Q: What does DFT-r2SCAN give for cubic RbSnF₃ [Pm3̄m]?
A: The calculated electronic band gap is 1.81 eV.

Task: estimate the vdW-DF-cx result for rock salt ZrN.
Answer: cell volume per atom 12.0 A^3/atom
Experiment gives ZrN (Fm-3m) a volume of 11.99 Å³/atom (diffraction).

Q: What does DFT-r2SCAN give for tetragonal BaSrTi₂O₆ [I4mm] (+2.4% (001) biaxial strain, out-of-plane dimension fixed)?
A: The average distance from each atom to its closest neighbor is 2.111 Å, the shortest O nearest-neighbour distance is 1.859 Å and the longest O–neighbour distance in the first coordination sphere is 2.128 Å.

Q: What does PET-OMat-S (machine-learned potential) give for trigonal PdAgNiIn [P3m1]?
A: The cell volume per atom is 16.7 A^3/atom.